First-principles data

crystal; symmetry; case; functional; remark; result; experiment
Sc6RuIr4; Immm; -; PBEsol; -; "electronic density of states near the Fermi level (within about 0.4 eV) 0.448 states/eV per atom; polycrystalline shear modulus in the Voigt-Reuss-Hill approximation 62.69 GPa; polycrystalline Young's modulus (Hill) 164.7 GPa; highest zone-center phonon frequency of the computed cell 313.8 cm-1; mixing enthalpy with respect to Immm Sc6Ir5 and Immm Sc6Ru5 -10.26 meV per atom; νH 0.314"; -
Lu5Si3; P63/mcm; -; r2SCAN+SOC; -; electronic density of states near the Fermi level (within about 0.4 eV) 0.468 states/eV per atom; -
Rh3IrGe4; Pm; neutral Ge-on-Ir antisite, 32-atom cell; r²SCAN; -; electronic density of states near the Fermi level (within about 0.4 eV) 0.290 states/eV per atom; -
mcbirneyite (copper(II) orthovanadate); -; P_{O} (site 2 of 4), 1 out of 16; LDA; -; "electronic density of states near the Fermi level (within about 0.4 eV) 0.365 states/eV per atom; spin polarisation near the Fermi level -10.10 %; cell spin magnetic moment 1.282 Bohr magnetons; max. atomic spin moment ms 0.333 Bohr magnetons"; -
Ba3Nb2TiO9; P-3m1; neutral F interstitial, 30-atom cell; vdW-DF3-opt2; -; electronic density of states near the Fermi level (within about 0.4 eV) 0.216 states/eV per atom; -
TaMo3; P4/mmm; neutral Mo vacancy (site 1 of 4), 32-atom cell; r2SCAN+SOC; -; electronic density of states near the Fermi level (within about 0.4 eV) 0.596 states/eV per atom; -
IrCoNi4Al6; Fmm2; Zn substituting for Al (next to 6 Al, 2 Co, 2 Ir and 4 Ni), 1 in 12; r²SCAN; -; electronic density of states near the Fermi level (within about 0.4 eV) 0.461 states/eV per atom; -
Sc3Sb2Te; C2/m; Mn_{Sb}, 1 out of 10; HSE06; -; electronic density of states near the Fermi level (within about 0.4 eV) 0.227 states/eV per atom; -
Sc2AsSb; P63/mmc; -; BLYP; doubtful; electronic density of states near the Fermi level (within about 0.4 eV) 0.259 states/eV per atom; -
cubic perovskite BaMoO3; -; Cs_{Ba}, 1 out of 8; r2SCAN-L; -; electronic density of states near the Fermi level (within about 0.4 eV) 0.396 states/eV per atom; -
SrNiSn2; P21/m; -; PBEsol; -; electronic density of states near the Fermi level (within about 0.4 eV) 0.508 states/eV per atom; -
In5Al2N3As4; R3m; -; r2SCAN+D4; -; electronic density of states near the Fermi level (within about 0.4 eV) 0.070 states/eV per atom; -
titanium(III) sulfide; P-31c; -; HSE06; -; electronic density of states near the Fermi level (within about 0.4 eV) 0.362 states/eV per atom; -
ZrHfPd2; Cmmm; -; PBEsol; -; "electronic density of states near the Fermi level (within about 0.4 eV) 0.920 states/eV per atom; polycrystalline shear modulus in the Voigt-Reuss-Hill approximation 30.50 GPa; polycrystalline Young's modulus (Hill) 85.68 GPa; νH 0.404; vL (polycrystal) 4.127 km s⁻¹; transverse elastic wave velocity in the polycrystal 1.653 km s⁻¹"; -
LaCo4Ga; P-6m2; -; r²SCAN; -; "electronic density of states near the Fermi level (within about 0.4 eV) 0.935 states/eV per atom; spin polarisation near the Fermi level -54.25 %; max. atomic spin moment ms 1.825 Bohr magnetons"; LaCo4Ga (alloy, P6/mmm): ordered moment = 0.6 μB (for Co, 293 K, neutron powder diffraction)
Sn7Ge2Si5; R3m; Al_{Ge} (next to 1 Si and 3 Sn), 1 out of 6; HSE06; -; electronic density of states near the Fermi level (within about 0.4 eV) 0.086 states/eV per atom; -
Pd2In3; P-3m1; Nb_{Pd}, doped with 8.33% niobium; r2SCAN+D3(BJ); -; electronic density of states near the Fermi level (within about 0.4 eV) 0.349 states/eV per atom; -
FeCo3; I4/mmm; O_{i}⁰, 32-atom supercell; LDA; -; "electronic density of states near the Fermi level (within about 0.4 eV) 1.488 states/eV per atom; spin polarisation near the Fermi level -2.78 %; max. atomic spin moment ms 2.415 Bohr magnetons"; -
V5B2Ge; I4/mcm; v_{V}⁰ (14-fold site), 32-atom supercell; PBEsol; -; electronic density of states near the Fermi level (within about 0.4 eV) 0.530 states/eV per atom; -
BaCu2GaSe4; I-42m; -; HISS; -; electronic density of states near the Fermi level (within about 0.4 eV) 0.309 states/eV per atom; -
AlB5P5As; Pm; -; PBEsol; -; electronic density of states near the Fermi level (within about 0.4 eV) 0.092 states/eV per atom; -
1T-niobium diselenide; -; Ni_{Nb}, 1 out of 9; optB88-vdW; -; electronic density of states near the Fermi level (within about 0.4 eV) 0.548 states/eV per atom; -
HfTiAl4; F-43m; Ga_{Al}, 1 out of 32; PBEsol; -; electronic density of states near the Fermi level (within about 0.4 eV) 0.433 states/eV per atom; -
CaYSc2Se4; P2/m; neutral Se vacancy (next to 1 Ca, 3 Sc and 2 Y), 32-atom cell; HSE06; -; electronic density of states near the Fermi level (within about 0.4 eV) 0.419 states/eV per atom; -